[HSE06@PBE] CdZnSe₂ in Pmc2₁, no. 26, same cell size and shape as CdZnS₂: theoretical band-gap energy = 2.16 eV [lab value: unstrained CdZnSe2 (alloy, F-43m): band gap = 2.1 eV (experimental value quoted from Adachi's 2009 compilation)]
[GFN1-xTB (tight binding)] SnGe in P6₃mc, no. 186, +1.2% uniaxial deformation along [0001]: atomic volume = 28.4 Å^3/atom
[HSE06 hybrid DFT] Pb₂SSe in R3̄m, no. 166, +2% equibiaxial strain in (112̄0): theoretical band-gap energy = 0.83 eV [lab value: unstrained PbS0.5Se0.5 (alloy, Fm-3m): band gap = 0.33 eV (300 K)]
[LAK] La2YAl3O9 in P4/mmm, +1.5% biaxial strain in the (001) plane: theoretical direct band gap = 4.011 eV
[MACE-MPA-0 (machine-learned potential)] Sn3Pb3Si2 in P3m1, +1% uniaxial strain along [1-100]: atomic volume = 33.7 Å^3/atom
[DFT (PBEsol)] NdFeO₃ in Pm3̄m, no. 221, at 5 GPa (remark: not the ground state): electronic DOS in a window of about ±0.2 eV centered on the Fermi energy = 1.660 states/eV per atom, spin polarization around the Fermi energy = 57.65 %, largest on-site spin moment = 3.001 μ_B [lab value: NdFeO3 (orthorhombic perovskite, Pnma) at ambient pressure: ordered moment = 4.57 μB (powder, for Fe, neutron diffraction)]
[DFT-LDA] In3GaTe2Se2 in P3m1, +0.8% biaxial strain in the (0001) plane: atomic volume = 30.4 Å^3/atom
[RPBE] Cs2TaNbO6 in P4/mmm: lowest zone-center optical phonon frequency (negative if imaginary) = -410.5 cm⁻¹
[SevenNet-0 (machine-learned potential)] InBP2 in P-4m2, +1% biaxial strain in the (001) plane: energy difference ΔE with respect to the unstrained lattice = 0.420 meV per atom, mean in-plane stress (negative in compression) = 0.364 GPa
[DFT (PBEsol)] MnPd₂ in Pnma, no. 62, +1.5% uniaxial deformation along [001]: electronic DOS in a window of about ±0.4 eV centered on the Fermi energy = 0.560 states/eV per atom, largest on-site spin moment = 3.772 μ_B, energy difference ΔE with respect to the unstrained lattice = 1.881 meV per atom, uniaxial stress σ (positive in tension) = 2.750 GPa [lab value: unstrained MnPd2 (orthorhombic, Pnma): ordered moment = 4 μB (powder, for Mn, sample with 32 at% Mn, neutron diffraction)]
[PET-OMat-S+D3(BJ) (machine-learned potential)] In₃P₂As in Cc, no. 9: B0 = 61 GPa
[GFN1-xTB (tight binding)] MoSe₂, nanosheet: average in-plane Young's modulus of the sheet = 74.27 N/m
[DFT (PBE)] HfZrO4 in P-4m2: unit-cell edge length a = 3.605 angstrom, c-axis length = 5.255 angstrom, calculated density = 8.113 g/cm^3, average nearest-neighbor distance ⟨dNN⟩ = 2.072 angstrom, shortest bond length from O to its first coordination sphere = 2.067 angstrom, longest O–neighbour distance in the first coordination sphere = 2.077 angstrom
[PET-OMat-S (machine-learned potential)] LiSb₂ in Cmcm, no. 63, +0.75% equibiaxial strain in (100): atomic volume = 24.9 Å^3/atom
[DFT (PBE)] NaLiCl₂ in R3̄m, no. 166 (remark: without LO-TO splitting): highest optical phonon frequency at Γ = 304 cm⁻¹
[PBE+U] KV₂O₅ in Pmmn, no. 59: largest on-site spin moment = 0.650 μ_B